First-principles data

rhombohedral Pt2Au3 (space group R-3m) | rMS-RPBEl | electronic density of states near the Fermi level (within about 0.2 eV): 0.450 states/eV per atom
orthorhombic ZnNi5 (space group Cmmm) | HSE06 | magnetic moment per atom: 0.57 Bohr magnetons per atom
ZrSeTe (space group P1) | TM | electronic density of states near the Fermi level (within about 0.4 eV): 0.208 states/eV per atom
MoMnFeZn (space group F-43m), -3% biaxial strain in the (001) plane | MS2 (remark: doubtful) | electronic density of states near the Fermi level (within about 0.2 eV): 0.680 states/eV per atom | mean Fermi speed: 2.088 10⁵ m/s | spin polarisation in the vicinity of the Fermi level: -8.49 % | largest local magnetic moment (spin contribution): 3.044 μB | elastic strain energy: 1.612 meV atom⁻¹ | average in-plane stress (σxx + σyy)/2 (tensile > 0): 0.331 GPa
hexagonal LaCu2Ga (space group P63/mmc) | AM05 | ΔHf: -0.32 eV atom⁻¹
tetragonal VFeCoGa (space group P4222) | PBEsol | magnetic moment per atom: 0.24 Bohr magnetons per atom
monoclinic Ag4PbGeS6 (space group Cm), at a pressure of 8 GPa | SOGGA | electronic density of states near the Fermi level (within about 0.4 eV): 0.305 states/eV per atom
tetragonal ZrCrCu (space group P4/nmm) | PBEsol (remark: not the ground state; doubtful) | electronic density of states near the Fermi level (within about 0.2 eV): 1.172 states/eV per atom
Ba2IrNiZn6 (space group R-3m) | r²SCAN | calculated VBM–CBM gap: 0.00 eV
Mn2FePtCo2 (space group P4mm) | PBEsol+DMFT | calculated VBM–CBM gap: 0.00 eV
CrSnO2 (space group P63/mmc), spins up-up-down-down | AM05 | calculated VBM–CBM gap: 0.00 eV
orthorhombic InGa4P2As3 (space group Imm2) | PBEsol | volume per atom: 22.6 Å^3/atom
rock-salt CrC, under biaxial strain of -2% in the (001) plane | AM05 | calculated VBM–CBM gap: 0.00 eV
TiTaRe3 (space group Fmm2), at 5 GPa | PBEsol | volume per atom: 15.0 Å^3/atom
CaAuIn (space group Pnma), at 3 GPa | PBEsol | volume per atom: 22.4 Å^3/atom; vs measured: CaAuIn (Pnma) at ambient pressure: volume 23.72 Å³/atom (diffraction)
monoclinic InAl4BAs6 (space group Cm) | r²SCAN | onset energy of strong light absorption (abs. coeff. 10/μm): 2.552 eV | reflectance (589 nm): 31.49 % | real part of the complex refractive index at 589 nm: 3.549 | extinction coefficient k at 589 nm: 0.164 | real part of the complex refractive index at 193 nm: 1.373 | extinction coefficient k at 193 nm: 2.761